crystal  symmetry  system  theory  remark  result  experimental value
GaCd$_2$F$_7$  No. 62  -  r2SCAN  -  calculated band gap E$_g$ 4.34 eV  -
AlZnON  No. 26  -  r2SCAN  -  K$_0$ 172 GPa  -
ZnGa4ON4  P63mc  -  r2SCAN  -  density 6.00 g/cm³; ΔE vs. competing phases 5 meV/atom; cohesive energy 4.30 eV/atom  -
Ta$_2$Au$_3$Cu$_3$Te$_8$  No. 160  temperature: 900, bands: hse06, carriers: electrons, doping: 19  perturbation theory (r²SCAN)  -  clamped-ion permittivity ε$_∞$ used for AMSET transport calculations 9.4  -
Al$_5$Ti(11-2)  No. 10  -  r2SCAN  -  electron work function 4.25 eV  -
Si7Se12S2  I-42d  -  HSE06  -  calculated band gap E$_g$ 2.68 eV  -
Cd$_3$Ag$_4$Mg  No. 229  start: r²SCAN  G0W0@r²SCAN  -  G0W0 quasiparticle lifetime of electrons 2 eV above the Fermi level 19.7 fs; inelastic mean free path (IMFP) of 2 eV electrons from G₀W₀ 18.2 nm; hot-hole lifetime at 2 eV (G0W0) 10.8 fs; hole IMFP at 2 eV (G0W0) 12.5 nm; inelastic mean free path (IMFP) of 5 eV electrons from G₀W₀ 4.8 nm  -
tetrataenite (NiFe)  -  -  OFR2  -  mean atomic volume 10.9 Å³/atom  volume = 11.49 Å³/atom (diffraction)
α-MnTe  -  -  r²SCAN+rVV10  -  formation energy from the elements -0.56 eV/atom  formation enthalpy = -111.3 kJ/mol (NiAs type)
Sn$_9$Cd$_7$Ba$_6$K$_2$Ge$_{30}$(12-32)  No. 146  -  r²SCAN+rVV10  may be polar  specific surface energy 0.78 J/m2  -
K4Hf2(O2)F10  Pnnm  -  HSE06  -  calculated smallest direct band-gap energy E$_g$,dir 6.23 eV  -
Sn$_3$Ge$_5$Si$_2$O$_{20}$  No. 35  -  HSEsol  -  mean atomic volume 9.5 Å³/atom  -